DFT results

Cs3PtH3 (space group P4/mmm, #123)
functional: r2SCAN+rVV10
maximum zone-center phonon frequency without the nonanalytic correction: 1957 cm^-1
frequency of the most intense IR-active mode: 437 cm^-1
strength of the most intense infrared absorption line normalised to the summed strength of all lines: 38 %
band strength A of the most intense infrared absorption: 2324 km/mol per formula unit
total IR intensity per unit volume: 32.75 km/mol per Å³

LaTaO4 (space group C2/c, #15)
functional: r2SCAN
maximum zone-center phonon frequency without the nonanalytic correction: 803 cm^-1
differential Raman cross-section per unit volume of the most intense peak between 120 and 400 cm⁻¹: 178.2 10⁻⁹ per cm and steradian
total Raman efficiency S_tot in the 120–400 cm⁻¹ window without LO lines: 478.9 10⁻⁹ per cm and steradian
Raman area ratio A_peak/A_total (strongest peak within 120–400 cm⁻¹ over full spectrum): 18 %
expt.: LaTaO4 (P21/c): highest zone-centre phonon = 832 cm⁻¹ (polycrystal, 97.5% dense, infrared reflectivity fit)

hexagonal ZrP (space group P63/mmc)
functional: r2SCAN
maximum zone-center phonon frequency without the nonanalytic correction: 379 cm^-1
lowest optical phonon frequency: 107 cm^-1
rms vibrational wavenumber: 254 cm^-1

CsRb3Ta4O12 (space group R3m, #160)
functional: r2SCAN
maximum zone-center phonon frequency without the nonanalytic correction: 835 cm^-1
differential Raman cross-section per unit volume of the most intense peak between 120 and 400 cm⁻¹: 1603.2 10⁻⁹ per cm and steradian
total Raman efficiency S_tot in the 120–400 cm⁻¹ window without LO lines: 4402.6 10⁻⁹ per cm and steradian
Raman area ratio A_peak/A_total (strongest peak within 120–400 cm⁻¹ over full spectrum): 29 %

KLiZn2As2 (space group P-3m1, #164)
functional: r2SCAN
maximum zone-center phonon frequency without the nonanalytic correction: 292 cm^-1
position of the strongest Raman peak: 227 cm^-1
Raman efficiency of the most intense line above 50 cm⁻¹: 2606.3 10⁻⁹ per cm and steradian
total Raman scattering efficiency above 50 cm⁻¹ (excluding LO modes): 4321.5 10⁻⁹ per cm and steradian
strongest-peak-to-total Raman area ratio A_peak/A_total: 60 %

NaLaMgWO6 (space group R3, #146)
functional: r2SCAN
maximum zone-center phonon frequency without the nonanalytic correction: 849 cm^-1
position of the strongest Raman peak: 849 cm^-1
Raman efficiency of the most intense line above 50 cm⁻¹: 301.1 10⁻⁹ per cm and steradian
total Raman scattering efficiency above 50 cm⁻¹ (excluding LO modes): 1005.8 10⁻⁹ per cm and steradian
area of the strongest Raman peak normalized to the total area above 50 cm⁻¹ (LO phonons omitted): 30 %

AlTaO4 (space group C2/m)
functional: r2SCAN
maximum zone-center phonon frequency without the nonanalytic correction: 954 cm^-1
frequency of the most intense Raman mode in the 700–1400 cm⁻¹ range: 945 cm^-1
differential Raman cross-section per unit volume of the most intense peak between 700 and 1400 cm⁻¹: 165.3 10⁻⁹ per cm and steradian
total Raman efficiency S_tot in the 700–1400 cm⁻¹ window without LO lines: 218.9 10⁻⁹ per cm and steradian
Raman area ratio A_peak/A_total (strongest peak within 700–1400 cm⁻¹ over full spectrum): 30 %

K2PaSbO6 (space group Fm-3m)
functional: r2SCAN+rVV10
maximum zone-center phonon frequency without the nonanalytic correction: 820 cm^-1
frequency of the most intense Raman mode in the 120–400 cm⁻¹ range: 377 cm^-1
differential Raman cross-section per unit volume of the most intense peak between 120 and 400 cm⁻¹: 12.4 10⁻⁹ per cm and steradian
total Raman efficiency S_tot in the 120–400 cm⁻¹ window without LO lines: 18.4 10⁻⁹ per cm and steradian
Raman area ratio A_peak/A_total (strongest peak within 120–400 cm⁻¹ over full spectrum): 7 %

V2H (space group Pn-3m, #224)
functional: r2SCAN
maximum zone-center phonon frequency without the nonanalytic correction: 1618 cm^-1
lowest optical phonon frequency: 157 cm^-1
ν(H) for oscillation in unison with its own images: 1597 cm^-1

Li7CaGe2 (space group R-3m)
functional: r2SCAN
maximum zone-center phonon frequency without the nonanalytic correction: 442 cm^-1
lowest optical phonon frequency: 53 cm^-1
ν(Ca) for oscillation in unison with its own images: 135 cm^-1

Si2S3 (space group P-31m, #162)
functional: r2SCAN
maximum zone-center phonon frequency without the nonanalytic correction: 589 cm^-1
frequency of the most intense Raman mode in the 120–400 cm⁻¹ range: 259 cm^-1
differential Raman cross-section per unit volume of the most intense peak between 120 and 400 cm⁻¹: 657.2 10⁻⁹ per cm and steradian
total Raman efficiency S_tot in the 120–400 cm⁻¹ window without LO lines: 1363.4 10⁻⁹ per cm and steradian
Raman area ratio A_peak/A_total (strongest peak within 120–400 cm⁻¹ over full spectrum): 40 %

Li2NiOs3Si2 (space group P-4m2)
functional: r2SCAN
maximum zone-center phonon frequency without the nonanalytic correction: 583 cm^-1
lowest optical phonon frequency: 81 cm^-1
rms vibrational wavenumber: 328 cm^-1